DFT results

| crystal | space group | system | observed | method | remark | result |
|---|---|---|---|---|---|---|
| B2 IrAl | Pm-3m | - | formation enthalpy -185 kJ/mol (give or take 0.018, by direct synthesis calorimetry) | r²SCAN | - | heat of formation -1.04 eV per atom |
| Ti3Ge | I-4 | - | - | PBEsol+DMFT at 600 K with a fixed double counting, paramagnetic | - | E_g (DMFT, paramagnetic) 0.0 eV; correlation-induced mass enhancement calculated with DMFT 1.23; DMFT-calculated electronic heat capacity coefficient per f.u. 14.2 mJ/(mol K²); DMFT local moment μ_loc (instantaneous) 1.673 μB; DMFT local moment m_loc on long timescales 0.20 μB |
| Tl2SnCl6 (thallium hexachlorostannate) | Fm-3m | - | - | HSE06 | - | theoretical E_g^dir 3.69 eV |
| YPtCu(210) | Pnma | - | - | r²SCAN | - | specific surface energy 1.23 J/m2 |
| Y4Ni2Zn3 | Cmmm | double counting: fixed, bands: r2scan, kelvin: 600 | - | r2SCAN+DMFT at 600 K with a fixed double counting, paramagnetic | - | E_g (DMFT, paramagnetic) 0.0 eV; correlation-induced mass enhancement calculated with DMFT 1.03; DMFT-calculated electronic heat capacity coefficient per f.u. 14.6 mJ/(mol K²); largest persistent on-site moment along one axis in the paramagnetic DMFT solution 0.03 μB; largest unscreened (instantaneous) local moment along one axis within DMFT 0.95 μB |
| rock-salt YN | Fm-3m | - | smallest direct gap 1.45 eV (powder, optical absorption edge) | HSE06 | - | theoretical E_g^dir 1.54 eV |
| CaLa2Se4 | I-42d | (112) surface | - | r²SCAN | - | specific surface energy 0.60 J/m2 |
| orthorhombic samarium chromite | - | - | - | r2SCAN+DMFT on the frontier bands at 600 K, paramagnetic | 4f levels left out; 4f moments left out | E_g (paramagnetic, frontier-band DMFT) 3.91 eV; frontier-band DMFT long-time local moment 3 μB |
| V2Cr2C3 | Cmcm | - | - | r²SCAN | - | G 145 GPa; elastic modulus 364 GPa |
| Ca2Ir2O7 | Fd-3m | compare: mixture | - | RPBE | - | V_RPBE 12.69 Å3/atom; formation energy computed using the RPBE functional -1.462 eV per atom; maximum local magnetic moment (RPBE) 0.16 μB |
| Ba2HfO4 | I4/mmm | - | - | the RPA on the bulk modulus (on r2SCAN's orbitals) | - | bulk modulus in the random-phase approximation 123 GPa |
| ZrCu2P2 | P-3m1 | - | - | the RPA on a reaction (on r2SCAN's orbitals) | - | energy released on reaction with solid S (RPA) 1.02 eV per S atom |
| Li5Mn6O12 | P1 | - | - | HSE06 | - | heat of formation -1.99 eV per atom |
| Sr2AuSb | Fm-3m | - | - | HSE06 | - | theoretical E_g^dir 0.97 eV |
| CaPbTe2 | P4/mmm | - | - | r2SCAN+rVV10 | - | G 26 GPa; elastic modulus 64 GPa |
| CaNiGeN | P4/nmm | - | - | linear response in r2SCAN | - | λ_ep (r2SCAN) 0.32 |
| Ge2MoO6 | C2/c | - | - | r2SCAN+DMFT on the frontier bands at 600 K, paramagnetic | - | E_g (paramagnetic, frontier-band DMFT) 2.67 eV; frontier-band DMFT long-time local moment 2 μB |
| Ti9O2N4 | P-3c1 | - | - | PBEsol+DMFT at 600 K, paramagnetic | - | correlation-induced mass enhancement calculated with DMFT 1.18; DMFT-calculated electronic heat capacity coefficient per f.u. 21.0 mJ/(mol K²); DMFT local moment μ_loc (instantaneous) 1.535 μB; DMFT local moment m_loc on long timescales 0.09 μB; E_g (DMFT, paramagnetic) 0.0 eV |
| SrZn2P2 | P-3m1 | - | - | AFQMC on cohesion (with the RPA's size correction) | - | AFQMC atomization energy per atom 3.11 eV per atom; relative correlation contribution to the cohesive energy 47 % |
| MnGa2Al6 | P-62m | - | - | r²SCAN | - | bulk elastic modulus 86 GPa |
| SiClF3 (chlorotrifluorosilane) | P21 | (10-1) facet | - | r2SCAN+rVV10 | - | specific surface energy 0.09 J/m2 |
| Bi4SiTe7 | P-3m1 | - | - | rev-vdW-DF2 | - | theoretical density 7.36 g/cm^3; signed distance to the hull of all other phases (positive above) 51 meV per atom |
| MgTi4Co5(11-20) | R-3m | - | - | r²SCAN | - | specific surface energy 2.27 J/m2 |
| Cs2Bi2O5 | P1 | - | - | r2SCAN+rVV10 | - | net magnetic moment μ 0.00 μ_B/atom |
| KY5S8(20-1) | C2/m | - | - | r²SCAN | may be polar | specific surface energy 0.53 J/m2 |
| OsGe | P213 | - | - | r²SCAN | - | bulk elastic modulus 196 GPa |
| Cs2WS4 (cesium tetrathiotungstate) | Pnma | - | - | r2SCAN+rVV10 | - | G 9 GPa; elastic modulus 24 GPa |
| CuInGeSe4 | I-4 | - | CuInGeSe4 (tetragonal): band gap 1.3 eV | DD-r2SCANH with spin-orbit coupling | - | theoretical band-gap energy 1.68 eV |
| Co2GeP | P21/c | - | - | r²SCAN | - | theoretical density 7.70 g/cm^3; signed distance to the hull of all other phases (positive above) -33 meV per atom; atomisation energy per atom 4.55 eV per atom; electronic DOS g(E_F) 0.17 per eV per atom |
| CuGa2AsS2 | I-4m2 | - | - | r2SCAN+rVV10 | - | theoretical density 4.80 g/cm^3; signed distance to the hull of all other phases (positive above) 39 meV per atom; atomisation energy per atom 3.82 eV per atom |
| CaMg2(PO4)2 | P-3 | - | - | r²SCAN | - | theoretical band-gap energy 5.67 eV |
| RaPd3P2(11-1) | C2/m | - | - | r²SCAN | - | WF 3.77 eV |